crystal, space group, case, method, remark, result, experiment
CoNi4, R-3m, "neutral Co vacancy, 35-atom cell", DFT (r2SCAN), -, density of states within about 0.4 eV of the Fermi energy 1.108 states/eV per atom; spin polarisation near the Fermi level -74.39 %; total magnetization of the cell 31.09 Bohr magnetons; maximum spin magnetic moment on a single atom 1.957 Bohr magnetons, -
copper indium telluride (CuInTe2), Pmn21, "(100) slab, 11.0 Å film", DFT-PBEsol, -, calculated smallest direct gap 0.490 eV, bulk CuInTe2 (I-42d): band gap = 0.95 eV
chalcopyrite copper aluminum disulfide, -, "Sb(Al), 1 in 8", vdW-DF-cx, doubtful: it includes the strain energy of another functional's geometry, energy of substitution 3.57 eV, -
PtPdAgB, R3m, "(11-20) surface, 6.1 Å film", BLYP, -, WF 4.36 eV, -
PbCdSnS3, P3m1, -, sX-LDA, -, calculated smallest direct gap 0.631 eV, -
Cu2SiSe3, Cmc21, "(100) slab, 5.7 Å film", DFT (LDA), -, electron affinity 3.85 eV, -
barium yttrium oxide (BaY2O4), Fd-3m, -, hybrid DFT (HSE06), -, calculated VBM–CBM gap 4.84 eV, -
ZrNb2P, Cmcm, "neutral P-on-Nb antisite, 24-atom cell, from the pure elements", MACE-MPA-0 (machine-learned potential), -, formation energy E_f 0.24 eV, -
TiWMo2Si8, P4/mmm, -, hybrid DFT (HSE06), -, density of states within about 0.4 eV of the Fermi energy 0.163 states/eV per atom, -
Ti5Mn4Cu, P4/mmm, "(110) slab, 6.3 Å film", DFT-PBEsol, doubtful, surface energy per unit area 2.58 J/m^2, -
Sc4HfN4, I4/m, -, DFT-PBEsol, -, density of states within about 0.4 eV of the Fermi energy 0.316 states/eV per atom, -
RbCuO2, Cmcm, "(100) slab, 9.7 Å film", HISS, -, ionization potential (IP) 5.38 eV, -
orthorhombic nickel germanide, Pnma, "(110) slab, 8.7 Å film", optB86b-vdW, -, calculated VBM–CBM gap 0.00 eV, -
CsSnSb, C2/m, "neutral Sn vacancy, 36-atom cell, from the pure elements", r2SCAN+SOC, doubtful: it includes the strain energy of another functional's geometry, formation energy E_f 0.74 eV, -
Hf3Pt2Se10, C2/m, -, HSE06+D3, -, calculated VBM–CBM gap 1.12 eV, -
NiAgCu2Al6, P3m1, "(11-20) surface, 6.2 Å film", hybrid DFT (HSE06), -, WF 4.58 eV, -
MgYPd4Sn2, R-3m, "(10-10) slab, 4.0 Å film", DFT (r2SCAN), -, density of states within about 0.2 eV of the Fermi energy 0.554 states/eV per atom, -
AgInSSe, I212121, -, DFT (r2SCAN), -, length of lattice vector a 5.932 Å; lattice parameter b 6.097 Å; c lattice constant 11.60 Å, -
Sr2TeI2, P-3m1, "Cl(Te), 1 in 7", rVV10, -, calculated max. energy gap near EF 2.620 eV; calculated energy gap between occupied and unoccupied states 0.000 eV, -
Sr6Pt2Au, P-31m, "(11-20) slab, 7.4 Å film", DFT-PBEsol, -, WF 2.58 eV, -
Hf2Sn2PtSe10, Cm, "nanosheet, 2 layers", hybrid DFT (HSE06), -, calculated VBM–CBM gap 1.44 eV, -
AlBAs2, P-4m2, -, r2SCAN+D3(BJ)-ATM, -, volume 17.9 Å³ per atom, -
Zr3TaSe7Te, Cm, -, MS-B86bl, -, calculated VBM–CBM gap 0.00 eV, -
Nb5W3, P4/mmm, "(110) slab, 9.1 Å film", DFT-PBEsol, -, surface energy per unit area 2.77 J/m^2, -